Calculated properties

Formula & Space group & System & Method & Remark & Result & experiment \\
\hline
SiO$_{2}$ & I$\bar{4}$m2, #119 & - & HSE06@PBE & - & calculated smallest valence-to-conduction band gap at the same k-point 7.464 eV & SiO2 (P42/mnm): optical gap 8.75 eV (single crystal, 290 K, optical absorption threshold) \\
LiAg2PS4 & I-42m & - & LAK & - & directionally averaged hole effective mass (harmonic mean) 1.058 m_e & - \\
elpasolite Cs2AgInCl6 & - & under 0.5 GPa pressure & PBE & doubtful & average ε$_{∞}$ 3.699; long-wavelength refractive index n$_{∞}$ averaged over polarisation directions 1.923 & - \\
Sr$_{2}$ZrHfO$_{6}$ & Pmm2, #25 & - & WC & - & electron effective mass 0.56 m_e & - \\
ScSb$_{2}$FeO$_{6}$ & R3m, #160 & - & PBEsol & - & crystal density 5.305 g/cm^3; mean nearest-neighbor separation 1.977 Å; a-axis length 5.720 Å; lattice constant c 14.59 Å; mean Sb-site bond distance (CN = 6) 2.528 Å & - \\
CrTiCN & Cm, #8 & +1.2% biaxial strain in the (001) plane & LDA & - & calculated bandgap energy 0.0 eV & - \\
CdHgSe$_{2}$ & P$\bar{4}$m2, #115 & -1.5% biaxial strain in the (001) plane & Stillinger-Weber (force field) & - & min. optical phonon freq. at Γ (imag. as negative) 82.50 1/cm & - \\
KLiTa2O6 & R32 & at 1.5 GPa & PBEsol & - & a-axis length 5.466 Å; lattice constant c 13.72 Å; crystal density 7.073 g/cm^3; mean nearest-neighbor separation 2.062 Å; shortest bond length from O to its first coordination sphere 1.968 Å; distance from oxygen to the furthest atom in its first coordination sphere 1.997 Å & - \\
W3MoS7Te & - & sheet, -1.2% biaxial strain in its plane & revTPSS & - & directionally averaged hole effective mass (harmonic mean) 0.498 m_e & - \\
Ga$_{3}$Al$_{2}$As$_{4}$Sb & R3m, #160 & - & PET-OMat-S (machine-learned potential) & - & enthalpy of formation -0.3 eV atom⁻¹ & - \\
MgCd$_{5}$S$_{6}$ & P31m, #157 & - & PBEsol & - & directionally averaged hole effective mass (harmonic mean) 0.410 m_e & - \\
GeSiO$_{4}$ & Fmmm, #69 & at 8 GPa & GLLB-SC & doubtful & directionally averaged hole effective mass (harmonic mean) 2.396 m_e & - \\
ZrTaGe2 (zirconium tantalum germanide) & R-3m & - & PBE & - & min. optical phonon freq. at Γ (imag. as negative) 119.7 1/cm & - \\
Na$_{2}$PtO$_{6}$ & R$\bar{3}$, #148 & at 3 GPa & PBE & - & ΔV/V$_{0}$ -4.335 % & - \\
GeSe & - & 2D slab, +1.5% biaxial strain in its plane & PBEsol & - & electron affinity χ 3.5 eV & - \\
SbB$_{2}$N$_{3}$ & P$\bar{6}$m2, #187 & - & PBE+D3(BJ) & - & atomic volume 12 Å³ per atom & - \\
ZrNi$_{4}$Zn & F$\bar{4}$3m, #216 & -0.8% uniaxial strain along [001] & PW91 & - & electronic DOS in a window of about ±0.2 eV centered on the Fermi energy 0.608 states/eV per atom & - \\
CdZnSeTe & P3m1, #156 & on the lattice of MgZnSeTe & PBEsol & - & min. optical phonon freq. at Γ (imag. as negative) 33.06 1/cm & - \\
NaBaCoF$_{6}$ & Cc, #9 & - & PBE+U & - & maximum local spin moment 3.270 Bohr magnetons & - \\
In2SeS & P-1 & - & PBE+D3(BJ) & - & directionally averaged hole effective mass (harmonic mean) 0.317 m_e; relative energy vs. P21/m ordering -0.615 meV atom⁻¹ & - \\
C14 ZrMn$_{2}$ & P6$_{3}$/mmc, #194 & - & PBE & - & electronic DOS in a window of about ±0.4 eV centered on the Fermi energy 1.278 states/eV per atom; electron spin polarization in an energy window around E$_{F}$ 11.17 % & - \\
LiInW$_{2}$O$_{8}$ & C2/c, #15 & - & PBEsol & - & shortest bond length from W to its first coordination sphere 1.796 Å; distance from tungsten to the furthest atom in its first coordination sphere 2.167 Å & - \\
Nb$_{2}$GeO$_{2}$ & - & 2D slab & WC & - & electronic DOS in a window of about ±0.2 eV centered on the Fermi energy 0.732 states/eV per atom & - \\
CaZrPd6Si4 & P6/mmm & - & MACE-MPA-0 (machine-learned potential) & without LO-TO splitting & highest phonon wavenumber at q = 0 (without LO–TO splitting) 394 1/cm & - \\
FeCo$_{2}$NiB$_{2}$ & Cm, #8 & - & PBEsol & - & atomic volume 8 Å³ per atom & - \\
CrNbO4 & I-4m2 & +1% biaxial strain in the (110) plane, other dimensions held & PBEsol & - & magnetic moment per atom 0.5 μ_B/atom & - \\
BC2N & P2221 & at 6 GPa & PBE & without LO-TO splitting & highest phonon wavenumber at q = 0 (without LO–TO splitting) 1244 1/cm & - \\
In$_{4}$P$_{2}$AsSb & P$\bar{4}$m2, #115 & at 8 GPa & r2SCAN & without LO-TO splitting & highest phonon wavenumber at q = 0 (without LO–TO splitting) 347 1/cm & - \\
KAlRu$_{2}$O$_{6}$ & Imm2, #44 & +1% biaxial strain in the (001) plane & r2SCAN & - & atomic volume 11 Å³ per atom & - \\
V$_{6}$GaSn & Pm$\bar{3}$, #200 & spins alternating (111) planes & LDA & - & electronic DOS in a window of about ±0.2 eV centered on the Fermi energy 1.667 states/eV per atom; maximum local spin moment 0.000 Bohr magnetons & - \\
SnPO$_{3}$ & P2$_{1}$/c, #14 & - & HSE06@PBE & - & calculated bandgap energy 4.8 eV & - \\
β-Co & - & - & PBEsol & - & a-axis length 3.477 Å; crystal density 9.313 g/cm^3; mean nearest-neighbor separation 2.459 Å & a = 3.537 Å, density 8.8 g/cm³ (fcc, 298 K) \\